Simulation summary

Ti2SSe3 (space group Pm); rVV10 (remark: without LO-TO splitting); highest zone-center phonon frequency: 326 cm⁻¹
RbAgZnS₂ (space group C2/c); BEEF-vdW (remark: without LO-TO splitting); highest zone-center phonon frequency: 304 cm⁻¹
MnRuAs4 (space group P2/m); DFT (PBEsol) (remark: without LO-TO splitting); highest zone-center phonon frequency: 334 cm⁻¹
ordered Hg₀.₂₅Zn₀.₇₅Se₀.₅Te₀.₅ (space group Cm); DFT (PBEsol) (remark: without LO-TO splitting); highest zone-center phonon frequency: 211 cm⁻¹
ordered ZnS₀.₂₅Se₀.₂₅Te₀.₅ (space group P3m1); Stillinger-Weber (force field) (remark: without LO-TO splitting); highest zone-center phonon frequency: 414 cm⁻¹
LiScI₄ (space group P2/m); DFT-LDA (remark: without LO-TO splitting); highest zone-center phonon frequency: 287 cm⁻¹
PdCu₄Sn (space group F4̄3m); hybrid DFT (HSE06) (remark: without LO-TO splitting); highest zone-center phonon frequency: 316 cm⁻¹
La₄Mg₃Ga (space group R3̄m), under 2 GPa pressure; DFT (r2SCAN) (remark: without LO-TO splitting); highest zone-center phonon frequency: 218 cm⁻¹
Te (space group P3121), at 2 GPa; DFT-LDA (remark: without LO-TO splitting); highest zone-center phonon frequency: 126 cm⁻¹ [measured: Te (crystalline tellurium, P3121) at ambient pressure: highest zone-centre phonon = 142 cm⁻¹ (Raman scattering)]
LaAgO3 (space group Ama2); SevenNet-l3i5 (machine-learned potential) (remark: without LO-TO splitting); highest zone-center phonon frequency: 557 cm⁻¹
TaPt₅ (space group C2/m), +3% (001) biaxial strain, out-of-plane dimension fixed; DFT (r2SCAN) (remark: without LO-TO splitting); highest zone-center phonon frequency: 157 cm⁻¹
Zr₂AuC (space group P6₃/mmc); PET-OMAD-S (machine-learned potential) (remark: without LO-TO splitting); highest zone-center phonon frequency: 552 cm⁻¹
Ni₄Cu₃ (space group R3), keeping the Pt₄Cu₃ lattice; SevenNet-0 (machine-learned potential) (remark: without LO-TO splitting); highest zone-center phonon frequency: 134 cm⁻¹
In₄Al₂AsPSb₄ (space group C2); DFT (PBEsol) (remark: without LO-TO splitting); highest zone-center phonon frequency: 337 cm⁻¹
CaAgAs (space group I4/mmm); PET-OMAD-S (machine-learned potential) (remark: without LO-TO splitting); highest zone-center phonon frequency: 191 cm⁻¹
hexagonal diamond Si, under biaxial strain of -1.5% in the (0001) plane; DFT-LDA (remark: without LO-TO splitting); highest zone-center phonon frequency: 522 cm⁻¹ [measured: unstrained Si (4-layer polytype, P63/mmc): highest zone-centre phonon = 516 cm⁻¹ (powder, Raman at room temperature)]
Au3CuAg2 (space group C2/m), +3% uniaxial strain along [010]; PET-MAD-S 1.6 (machine-learned potential) (remark: without LO-TO splitting); highest zone-center phonon frequency: 177 cm⁻¹
alpha-Pt₂Si, +2.4% (100) biaxial strain, out-of-plane dimension fixed; DFT (r2SCAN) (remark: without LO-TO splitting); highest zone-center phonon frequency: 295 cm⁻¹
ordered BiSbS₀.₅Se₀.₅Te₂ (space group Cm), -2% [001] uniaxial strain; r2SCAN+D3(BJ) (remark: without LO-TO splitting); highest zone-center phonon frequency: 226 cm⁻¹
Ba₂Cd₃Ge (space group R3̄m); DFT (PBEsol) (remark: without LO-TO splitting); highest zone-center phonon frequency: 145 cm⁻¹
HfPtZn₂ (space group F4̄3m); DFT (PBEsol) (remark: without LO-TO splitting); highest zone-center phonon frequency: 177 cm⁻¹
Cu2AgZn (space group P4mm); DFT (PBEsol) (remark: without LO-TO splitting); highest zone-center phonon frequency: 219 cm⁻¹
BaMg₂N₂ (space group P3̄m1); DFT (r2SCAN) (remark: without LO-TO splitting); highest zone-center phonon frequency: 498 cm⁻¹
CaLaPdAg (space group F4̄3m); DFT (PBEsol) (remark: without LO-TO splitting); highest zone-center phonon frequency: 176 cm⁻¹
VGaF₆ (space group R3̄), under biaxial strain of +0.75% in the (0001) plane; DFT (PBEsol) (remark: without LO-TO splitting); highest zone-center phonon frequency: 629 cm⁻¹
Zn5SSe2Te2 (space group R3m); DFT (r2SCAN) (remark: without LO-TO splitting); highest zone-center phonon frequency: 314 cm⁻¹
Al2ZnGeO6 (space group R3); hybrid DFT (HSE06) (remark: without LO-TO splitting); highest zone-center phonon frequency: 739 cm⁻¹
ordered Sn₀.₄Ge₀.₆S₀.₄Te₀.₆ (space group Cm); DFT (r2SCAN) (remark: without LO-TO splitting); highest zone-center phonon frequency: 254 cm⁻¹
In3AlP2As2 (space group Amm2); hybrid DFT (HSE06) (remark: without LO-TO splitting); highest zone-center phonon frequency: 366 cm⁻¹
RhNiAl2 (space group P4/mmm); DFT (PBEsol) (remark: without LO-TO splitting); highest zone-center phonon frequency: 402 cm⁻¹
ScNbMoGa (space group P4mm), +1% (110) biaxial strain, out-of-plane dimension fixed; DFT (PBEsol) (remark: without LO-TO splitting); highest zone-center phonon frequency: 261 cm⁻¹
Ni₅Sb (space group Cmmm); DFT (r2SCAN) (remark: without LO-TO splitting); highest zone-center phonon frequency: 268 cm⁻¹